First-principles data

DFT (PBEsol) run on BaPbZr2O6 in Amm2 finished: a = 8.326 Å, b = 5.887 Å, c lattice constant = 5.958 Å, mass density = 7.085 g cm⁻³, average nearest-neighbor distance = 2.165 Å, d_min(Zr–first shell) = 2.042 Å
rev-vdW-DF2 run on Ca2OS in P-4m2 finished: CBM effective mass = 0.54 mₑ
DFT (PBEsol) run on GaVCGe in P3m1, at 4.5 GPa finished: D(E) averaged from about 0.2 eV below to about 0.2 eV above EF = 0.567 states/eV per atom, spin polarization P close to the Fermi level = 7.28 %
DFT-LDA run on YScInN3 in P3m1 finished: calculated Eg (direct) = 1.967 eV
r²SCAN+D3(BJ)-ATM run on ZrPtS4 in P2/m, (100)-plane biaxial strain: -0.8% finished: strain energy = 1.256 meV atom⁻¹, average in-plane stress (σxx + σyy)/2 (tensile > 0) = -1.213 GPa
r2SCAN meta-GGA run on Be3Sn in P-6m2 finished: D(E) averaged from about 0.2 eV below to about 0.2 eV above EF = 0.429 states/eV per atom, average Fermi velocity = 7.961 10⁵ m/s
PBE0@PBE run on HfZrS4, sheet finished: ionisation energy = 7.34 eV
PET-MAD-S 1.6 (machine-learned potential) run on B2 CoGa, uniaxially strained by -1.6% along [111] finished: average volume per atom = 11.3 Å³/atom [observed: unstrained CoGa (Pm-3m): volume 11.98 Å³/atom (diffraction)]
PBE+D3(BJ) run on Cu2SbCl in P3m1 finished: calculated energy band gap = 0.00 eV
DFT (PBEsol) run on ZrTi6N7 in C2/m finished: d_min(Zr–first shell) = 2.201 Å, longest Zr–neighbour distance in the first coordination sphere = 2.204 Å
PET-OMAD-S (machine-learned potential) run on ordered Ge0.75Sn0.25 in P21/m, (001)-plane biaxial strain: +0.8% finished: average volume per atom = 25.9 Å³/atom
rVV10 run on GaAlNSb in R3m (remark: doubtful) finished: D(E) averaged from about 0.2 eV below to about 0.2 eV above EF = 0.248 states/eV per atom, average Fermi velocity = 8.957 10⁵ m/s
PBE+D3(BJ) run on NbWS3Te in P3m1, (0001)-plane biaxial strain: -3% finished: average volume per atom = 18.4 Å³/atom
AM05 run on ordered SnS1.75Se0.25 in R3m finished: CBM effective mass = 0.42 mₑ
DFT (PBEsol) run on Bi2FeGaO6 in R3 finished: mass density = 8.675 g cm⁻³, average nearest-neighbor distance = 2.015 Å, a = 5.550 Å, c lattice constant = 13.77 Å, average nearest-neighbor distance at the 3-coordinate Bi site = 2.309 Å
PW91 run on MgO in Fm-3m, uniaxially strained by +1.5% along [110] finished: hole eff. mass (directional harmonic avg.) = 0.850 mₑ, strain energy = 2.005 meV atom⁻¹, σ (uniaxial, tension positive) = 4.299 GPa
AM05 run on NaCrN2 in I-42d finished: magnetization M = 0.19 μB/atom
DFT (PBEsol) run on Rb2PtC2 in P-3m1 finished: lowest optical-branch frequency at the BZ center (negative for an imaginary mode) = 37.13 1/cm
DFT (PBEsol) run on Au4SnSiSb4 in Amm2 finished: formation energy = 0.12 eV atom⁻¹
MACE-MPA-0 (machine-learned potential) run on La2LuYO6 in Pm finished: average volume per atom = 14.9 Å³/atom
MACE-MPA-0 (machine-learned potential) run on AgCuAl2 in P3m1 finished: lowest optical-branch frequency at the BZ center (negative for an imaginary mode) = 70.47 1/cm
GFN1-xTB (tight binding) run on ordered In0.25Ga0.75N in Pm, uniaxially strained by -2% along [010] finished: strain energy = 2.171 meV atom⁻¹, σ (uniaxial, tension positive) = -2.540 GPa
DFT (PBEsol) run on TiNbN2 in P4/mmm, +2.4% biaxial strain parallel to (110), zero out-of-plane strain (remark: doubtful) finished: average Fermi velocity = 7.198 10⁵ m/s
r2SCAN meta-GGA run on ordered WS0.5Se1.5, two-dimensional crystal finished: calculated energy band gap = 1.71 eV